Simulation summary

| Formula | Space group | Theory | Remark | Net moment [μB per atom] | lab value |
|---|---|---|---|---|---|
| CeB4 | P4/mbm | PBE0 | - | 0.0 | - |
| MgCu2-type Pt2Tm | - | LAK | 4f moments left out | 0.0 | - |
| BaTm2CuO5 | Pnma | RPBE | in its own antiferromagnetic order; 4f moments left out | 0.0 | - |
| filled skutterudite Fe4P12Pr | - | vdW-DF-cx | 4f moments left out | 0.0 | - |
| lanthanum iron oxide perovskite | Pnma, no. 62 | HSEsol | in its own antiferromagnetic order | 0.0 | saturation moment per atom 0.0088 μB (orthorhombic perovskite, single crystal, in a saturating field, weak ferromagnetic moment of canted antiferromagnet) |
| cubic Rh3Sc | Pm-3m, no. 221 | r2SCAN+D3 | - | 0.0 | - |
| B20 cobalt monosilicide | - | r2SCANh | - | 0.0 | - |
| hexagonal diiron phosphide | P-62m, no. 189 | PBE+D3 | - | 1.0 | saturation moment per atom 0.98 μB (single crystal, 4.2 K, magnetization along the principal axes) |
| orthorhombic holmium ferrite | - | r2SCAN0 | in its own antiferromagnetic order; 4f moments left out | 0.0 | saturation moment per atom 0.0082 μB (orthoferrite, in a saturating field, weak ferromagnetic moment of canted antiferromagnet) |
| tetragonal triuranium silicide | - | PBE | - | 0.0 | - |
| orthorhombic gadolinium scandium oxide | Pnma, no. 62 | optB88-vdW | in its own antiferromagnetic order | 0.0 | - |
| rhombohedral bismuth iron oxide | - | r2SCAN+D4 | in its own antiferromagnetic order | 0.0 | BiFeO3 (perovskite): saturation moment per atom 0.01 μB (in a saturating field, 5 K, weak ferromagnetism of canted antiferromagnet, epitaxial film, SQUID magnetometry) |
| tetragonal Cu4O3 | I4_1/amd, no. 141 | HSE06 | in its own antiferromagnetic order | 0.0 | - |
| CaCuP2O7 | P21/c | r2SCAN | in its own antiferromagnetic order | 0.0 | - |
| cubic Ba2EuO6Sb | Fm-3m, no. 225 | PBE | - | 0.6 | - |
| cubic Laves phase HfZn2 | - | r2SCANh | - | 0.4 | - |
| monoclinic Al3H3Mn2O14Si3 | P2_1/m, no. 11 | PBE0 | in its own antiferromagnetic order | 0.0 | - |
| triclinic cupric tungstate | P-1, no. 2 | rev-vdW-DF2 | in its own antiferromagnetic order | 0.0 | - |
| monoclinic NaO4V2 | C2/c, no. 15 | HSE06+D3 | - | 0.4 | - |
| full-Heusler MnRh2Sn | - | r2SCAN0 | - | 1.3 | saturation moment per atom 0.775 μB (L21, spontaneous magnetisation at 4.2 or 5 K) |
| inverse spinel cobalt gallate | Imma, no. 74 | vdW-DF-cx | in its own antiferromagnetic order | 0.0 | - |
| LaTi2Al20 | Fd-3m | AM05 | - | 0.0 | - |
| orthorhombic chromium dichloride | Pnnm, no. 58 | PBEsol | in its own antiferromagnetic order | 0.0 | - |
| Y-124 (Y124) | - | PBE+D3 | - | 0.0 | - |